- ZnS [Cm], I substituting for S (site 4 of 5), 1 in 15: DFT (PBE) unit-cell parameter a 6.765 angstrom, unit cell dimension b 3.905 angstrom, cell parameter along the c axis 16.20 angstrom, mean dopant-site bond length (CN = 4) 2.818 angstrom, atomic volume change ΔΩ/Ω_0 5.103 %
- Ni2InSb [Pmn21]: DFT (PBE) unit-cell parameter a 3.816 angstrom, unit cell dimension b 6.154 angstrom, cell parameter along the c axis 5.796 angstrom, ρ 8.635 g cm⁻³, mean nearest-neighbor separation 2.577 angstrom, minimum atomic pair distance r_min 2.515 angstrom
- CoNiSi4 [P4/mmm]: r2SCAN meta-GGA unit-cell parameter a 3.772 angstrom, cell parameter along the c axis 5.326 angstrom
- BN [I-4m2, #119], Si replacing B (Si_B), 25% Si doping, -2% biaxial strain in the (001) plane: DFT (PBE) unit-cell parameter a 2.511 angstrom, cell parameter along the c axis 3.946 angstrom, mean dopant-site bond length (CN = 4) 1.709 angstrom, atomic volume change ΔΩ/Ω_0 7.998 %
- Ti2AlC MAX phase [P63/mmc]: DFT (PBE) unit-cell parameter a 3.067 angstrom, cell parameter along the c axis 13.74 angstrom [experimental value: a = 3.063, c = 13.645 Å (powder, X-ray diffraction)]
- rutile CrO2 [P42/mnm], Fe substituting for Cr, 12.5% Fe: DFT (PBEsol) unit-cell parameter a 4.384 angstrom, cell parameter along the c axis 2.877 angstrom, mean dopant-site bond length (CN = 6) 1.882 angstrom, atomic volume change ΔΩ/Ω_0 -0.923 %
- B6P5N [Cm], S substituting for P (site 3 of 3), 6.67% S: r2SCAN meta-GGA unit-cell parameter a 5.367 angstrom, unit cell dimension b 9.321 angstrom, cell parameter along the c axis 5.360 angstrom, mean dopant-site bond length (CN = 4) 1.990 angstrom, atomic volume change ΔΩ/Ω_0 -0.116 %
- KH2PO3Te [Cm, #8], Si replacing P (Si_P), substitution level 1/4: r2SCAN meta-GGA unit-cell parameter a 6.660 angstrom, unit cell dimension b 6.464 angstrom, cell parameter along the c axis 6.519 angstrom, mean dopant-site bond length (CN = 3) 1.644 angstrom, atomic volume change ΔΩ/Ω_0 1.326 %
- ordered Hg0.5Cd0.5S [Cm, #8], Cu replacing Cd (Cu_Cd) (site 2 of 3), substitution level 1/9: DFT (PBE) unit-cell parameter a 15.47 angstrom, unit cell dimension b 4.188 angstrom, cell parameter along the c axis 9.952 angstrom, mean dopant-site bond length (CN = 4) 2.336 angstrom, atomic volume change ΔΩ/Ω_0 -2.169 %
- SnSi2CGe2 [Cm, #8]: r2SCAN meta-GGA unit-cell parameter a 16.66 angstrom, unit cell dimension b 3.732 angstrom, cell parameter along the c axis 7.607 angstrom, lattice angle β of the conventional cell 103.0 degrees
- ordered TiSi0.5Ge0.5 [C2/m, #12]: r2SCAN meta-GGA unit-cell parameter a 8.487 angstrom, unit cell dimension b 3.653 angstrom, cell parameter along the c axis 4.417 angstrom, ρ 5.362 g cm⁻³, mean nearest-neighbor separation 2.617 angstrom, lattice angle β of the conventional cell 117.3 degrees
- VNbO4 [I41md, #109], W replacing Nb (W_Nb), 16.7% W-doped: r2SCAN meta-GGA unit-cell parameter a 6.626 angstrom, cell parameter along the c axis 6.005 angstrom, mean dopant-site bond length (CN = 6) 1.939 angstrom, atomic volume change ΔΩ/Ω_0 -0.228 %